Simulation summary

Crystal & Space group & System & Method & Result & experiment \\
\hline
KNa2P & Pmmn & +0.75% biaxial strain in the (001) plane & PET-OMAD-S (machine-learned potential) & lowest zone-centre optic mode frequency (negative when imaginary) 55.36 cm-1 & - \\
Al$_{3}$Pt$_{2}$ & I4/mmm, tetragonal & at the lattice parameters of Co$_{2}$Al$_{3}$ & DFT-PBEsol & lowest zone-centre optic mode frequency (negative when imaginary) 98.14 cm-1 & - \\
SnAuSb$_{2}$ & Cmmm, orthorhombic & - & DFT-PBEsol & lowest zone-centre optic mode frequency (negative when imaginary) 61.86 cm-1 & - \\
AuY$_{2}$Ge & Amm2, orthorhombic & - & DFT-HSE06 & lowest zone-centre optic mode frequency (negative when imaginary) 87.21 cm-1 & - \\
HgZrSe$_{2}$ & R$\bar{3}$m, rhombohedral & - & DFT-r2SCAN & lowest zone-centre optic mode frequency (negative when imaginary) 19.27 cm-1 & - \\
Au2SiSb & R-3m & - & PET-OMAD-S (machine-learned potential) & lowest zone-centre optic mode frequency (negative when imaginary) 74.88 cm-1 & - \\
ilmenite-type NiMnO$_{3}$ & - & - & DFT-r2SCAN & lowest zone-centre optic mode frequency (negative when imaginary) 196.8 cm-1 & - \\
SiSn & P63mc & - & MACE-MPA-0 (machine-learned potential) & lowest zone-centre optic mode frequency (negative when imaginary) 34.48 cm-1 & - \\
ordered AgAlSe$_{0.5}$S$_{1.5}$ & C2, monoclinic & - & DFT-HSE06 & lowest zone-centre optic mode frequency (negative when imaginary) 36.92 cm-1 & - \\
Zn$_{3}$Ba$_{2}$S$_{5}$ & Cmmm, orthorhombic & - & MACE-MPA-0 (machine-learned potential) & lowest zone-centre optic mode frequency (negative when imaginary) -29.69 cm-1 & - \\
PbSn$_{3}$Co$_{2}$ & Fmm2, orthorhombic & - & DFT-HSE06 & lowest zone-centre optic mode frequency (negative when imaginary) 89.23 cm-1 & - \\
Al$_{2}$Ni$_{2}$VTa & P$\bar{4}$m2, tetragonal & - & DFT (LDA) & lowest zone-centre optic mode frequency (negative when imaginary) 139.1 cm-1 & - \\
Al$_{2}$Ta & P6/mmm, hexagonal & - & DFT-r2SCAN & lowest zone-centre optic mode frequency (negative when imaginary) 118.8 cm-1 & - \\
ZnCd$_{2}$PbSe$_{4}$ & Pm, monoclinic & (001) biaxial strain, ε = +2.4% & DFT-r2SCAN & lowest zone-centre optic mode frequency (negative when imaginary) 23.24 cm-1 & - \\
FePt5 & Cmmm & - & PET-OMat-S (machine-learned potential) & lowest zone-centre optic mode frequency (negative when imaginary) 89.35 cm-1 & - \\
Cd3Se2Te & P3m1 & - & PBE0 & lowest zone-centre optic mode frequency (negative when imaginary) 20.47 cm-1 & - \\
MgGeO$_{3}$ ilmenite & - & (10$\bar{1}$0) biaxial strain, ε = -3% & DFT-PBEsol & lowest zone-centre optic mode frequency (negative when imaginary) 204.5 cm-1 & - \\
Ni$_{2}$CoFe & P4/mmm, tetragonal & - & DFT-PBEsol & lowest zone-centre optic mode frequency (negative when imaginary) 202.3 cm-1 & - \\
SnTi$_{2}$PbSrO$_{8}$ & Cm, monoclinic & - & DFT-r2SCAN & lowest zone-centre optic mode frequency (negative when imaginary) 63.59 cm-1 & - \\
CdMgSe2 & P4/mmm & - & DFT-HSE06 & lowest zone-centre optic mode frequency (negative when imaginary) 53.79 cm-1 & - \\
ε-Co$_{3}$N & - & (11$\bar{2}$0) biaxial strain, ε = -2.25% & PET-OMat-S (machine-learned potential) & lowest zone-centre optic mode frequency (negative when imaginary) 138.4 cm-1 & - \\
CuLaOS & P4/nmm, tetragonal & P = 5 GPa & DFT-r2SCAN & lowest zone-centre optic mode frequency (negative when imaginary) 74.29 cm-1; one-third of the trace of the high-frequency dielectric tensor 6.788; long-wavelength refractive index n$_{∞}$ averaged over polarisation directions 2.605 & - \\
SrB2O4 & Cccm & on the lattice of CaB2O4 & DFT-r2SCAN & lowest zone-centre optic mode frequency (negative when imaginary) -54.65 cm-1; one-third of the trace of the high-frequency dielectric tensor 2.876; long-wavelength refractive index n$_{∞}$ averaged over polarisation directions 1.696 & unstrained SrB2O4 (Pbcn): refractive index 1.65 (powder, at 589 nm, middle principal value, grain immersion) \\
wurtzite SiGe & P63mc & at 1 GPa & GFN1-xTB (tight binding) & lowest zone-centre optic mode frequency (negative when imaginary) 60.56 cm-1 & - \\
ordered Cs$_{0.5}$Rb$_{0.5}$LiS & P4mm, tetragonal & - & PET-MAD-S 1.6 (machine-learned potential) & lowest zone-centre optic mode frequency (negative when imaginary) 65.96 cm-1; orientation-averaged phonon thermal conductivity at room temperature 1.654 W m⁻¹ K⁻¹; lattice thermal conductivity perpendicular to the c axis at room temperature 2.120 W m⁻¹ K⁻¹; c-axis lattice thermal conductivity at room temperature 0.720 W m⁻¹ K⁻¹; average lattice thermal conductivity of the isotopically pure crystal at room temperature 1.661 W m⁻¹ K⁻¹ & - \\
RuTi$_{2}$Ta$_{2}$ & I4/mmm, tetragonal & - & MACE-MPA-0 (machine-learned potential) & lowest zone-centre optic mode frequency (negative when imaginary) 78.56 cm-1 & - \\
In$_{3}$AuSb$_{2}$Te$_{2}$ & P$\bar{4}$m2, tetragonal & - & optB88-vdW & lowest zone-centre optic mode frequency (negative when imaginary) 17.32 cm-1 & - \\
KRhF6 & R-3 & at 15 GPa & DFT-HSE06 & lowest zone-centre optic mode frequency (negative when imaginary) -497.0 cm-1 & - \\
ZrGeO4 & Cmmm & +1.5% biaxial strain in the (001) plane & GAM & lowest zone-centre optic mode frequency (negative when imaginary) 135.3 cm-1; one-third of the trace of the high-frequency dielectric tensor 4.919; long-wavelength refractive index n$_{∞}$ averaged over polarisation directions 2.218 & - \\
In4As2PSb & I-4 & +2% biaxial strain in the (001) plane & DFT-r2SCAN & lowest zone-centre optic mode frequency (negative when imaginary) 54.01 cm-1 & - \\
HgCN$_{2}$ & P2$_{1}$/c, monoclinic & -2.4% axial strain in the [001] direction & r2SCAN+rVV10 & lowest zone-centre optic mode frequency (negative when imaginary) 29.96 cm-1 & - \\
CsCaAt3 & P63/mmc & - & PET-MAD-S 1.6 (machine-learned potential) & lowest zone-centre optic mode frequency (negative when imaginary) 24.02 cm-1 & - \\